Calculated properties

Compound  Symmetry  System  expt.  Method  Remark  Result
ZrNbN2  P4/mmm, no. 123  +2.25% shear strain between [110] and [001]  -  optB88-vdW  without LO-TO splitting  highest-frequency Γ mode without LO–TO splitting 500 1/cm
ZrGe2 (zirconium digermanide)  Fddd, no. 70  -  ZrGe2 (Cmcm): volume 17.78 Å³/atom (diffraction)  DFT-PBEsol  -  mean atomic volume 17.6 Å3/atom
BaAl2Te4  I422, no. 97  -  -  DFT (r2SCAN)  -  ΔE_f -1.07 eV atom⁻¹
Zr3Ti3Sn2Si  P-62m, no. 189  -  -  DFT-PBEsol  -  mean atomic volume 19.3 Å3/atom
HSbS2  C2/m, no. 12  +1.6% biaxial strain in the (010) plane  -  BEEF-vdW  -  E(ε) − E(0) 0.672 meV atom⁻¹; ⟨σ_∥⟩ (tension positive) 0.352 GPa
TiSi3O8  Pmmm, no. 47  -  -  DFT-PBEsol  -  mean atomic volume 8.5 Å3/atom
NiO2F2  P-1, no. 2  +2.4% uniaxial strain along [010], other dimensions held  -  r2SCAN+rVV10  -  mean nearest-neighbor separation 1.605 Å; minimum first-shell distance around F 1.824 Å; longest F–neighbour distance in the first coordination sphere 1.959 Å
TiWP  Pmmn  -  -  MACE-MPA-0 (machine-learned potential)  -  arithmetic mean of the Voigt and Reuss shear moduli 78.55 GPa; polycrystalline Young's modulus (Hill) 213.7 GPa; Poisson's ratio from the Hill-averaged bulk and shear moduli 0.361; polycrystalline longitudinal sound velocity 6.101 km s⁻¹; isotropic aggregate V_S 2.849 km s⁻¹; Debye temperature (elastic) 387.0 K
Pd7Ni  Fm-3m, no. 225  -  -  TM  doubtful: the run may have ended in a false, metastable or unconverged electronic or spin state  magnetic moment 0.00 Bohr magnetons per atom
L12 VPd3  -  -  VPd3 (I4/mmm): longitudinal speed of sound 5.14 km/s (by ultrasonic measurement, on a polycrystal), transverse speed of sound 2.664 km/s (polycrystal, ultrasonic)  DFT-PBEsol  -  c12 168.0 GPa; c44 127.5 GPa; largest atomic spin magnetic moment 1.314 μ_B; Poisson's ratio from the Hill-averaged bulk and shear moduli 0.300; polycrystalline longitudinal sound velocity 5.618 km s⁻¹; isotropic aggregate V_S 3.005 km s⁻¹
LaCuSb2  P4/nmm  -  a = 4.367, c = 10.373 Å (295 K, powder XRD with Si standard)  DFT (r2SCAN)  -  ρ_calc 7.362 g/cc; mean nearest-neighbor separation 2.921 Å; lattice parameter along the a axis 4.360 Å; lattice constant c 10.59 Å; mean distance d_avg of the 4 nearest atoms from the Cu site 2.660 Å
CaZn7O8  P3m1, no. 156  -  -  DFT-PBEsol  -  c13 103.8 GPa; c33 181.4 GPa; c44 32.74 GPa; Poisson's ratio from the Hill-averaged bulk and shear moduli 0.380; polycrystalline longitudinal sound velocity 5.826 km s⁻¹; isotropic aggregate V_S 2.565 km s⁻¹